At the HSE06 level, the point defect Ni_{Mg} in MgTa2O6 (space group P42/mnm) (1 in 4) shows a computed widest band gap in the vicinity of the Fermi level of 4.423 eV, a computed ε(lowest unoccupied) − ε(highest occupied) of 4.423 eV, a net spin magnetic moment per cell of 2 Bohr magnetons and a maximum site-projected spin moment of 1.759 Bohr magnetons. As measured, MgTa2O6 (P42/mnm) has an optical gap of 4.28 eV (at an unstated temperature, from the absorption edge in transmission, on a single crystal).